First-principles data

- MgIr2Al [P4/mmm], (110)-oriented surface: r²SCAN work function 4.6 eV
- tetragonal Cu3AsS4: r2SCANh calculated least direct gap 0.91 eV, density 4.52 g/cm³, energy above competing phases -4 meV/atom; vs experiment: band gap 1.2 eV, density 4.4 g/cm³ (luzonite, specific gravity of mineral)